orthorhombic antimony triselenide (Pnma) (on the r2SCAN+rVV10 structure) was studied in DD-r²SCANH with spin-orbit coupling, where its calculated bandgap energy equals 1.28 eV. When it is measured, the band gap is 1.2 eV (300 K). Within r²SCAN, orthorhombic barium chromate (Pnma) is found to have a formation energy from the elements of -2.55 eV/atom. Measurements on BaCrO4 (Pnma) find a formation enthalpy of -342.2 kcal/mol, or -2.473 eV/atom (298 K). orthorhombic Eu3In2P4 (Pnnm) was studied in vdW-DF-cx, where its formation energy from the elements equals -0.92 eV/atom. monoclinic Ag2GeIn2Se6 (Cc) was studied in LAK, where its formation energy from the elements equals -0.53 eV/atom. cubic HfRh3 (Pm-3m) was studied in BEEF-vdW, where its lattice parameter a equals 3.960 angstrom. Experiment gives it a = 3.911 Å (Cu3Au type). Within HSEsol, tetragonal P2S8Zn3 (P-4n2) is found to have a calculated minimum vertical gap between the valence and conduction bands of 3.39 eV. Experiment gives P2S8Zn3 (P-4n2) a band gap of 3.12 eV (optical). Within revPBE+D3, hexagonal Ge3Sc5 (P6_3/mcm) is found to have a cell volume per atom of 19.2 Å3/atom. Within rev-vdW-DF2, matlockite-type SrClF (P4/nmm) is found to have a formation energy from the elements of -3.47 eV/atom. skutterudite EuRu4Sb12 was studied in revPBE, where its Eu spin moment equals 6.82 μ_B. Within HSE06+D3, cubic nickel chromite (Fd-3m) (remark: D3 may have made this false) is found to have a calculated bandgap energy of 3.51 eV. In experiments on it, the optical gap is 1.8 eV (spinel, ceramic, 298 K, UV-Vis absorption). Mn5Si3O12 (Ia-3d) was studied in r²SCAN, where its formation energy from the elements equals -2.43 eV/atom. ThCr2Si2-type BaPd2As2 (I4/mmm) was studied in rev-vdW-DF2, where its cell volume per atom equals 21.2 Å3/atom.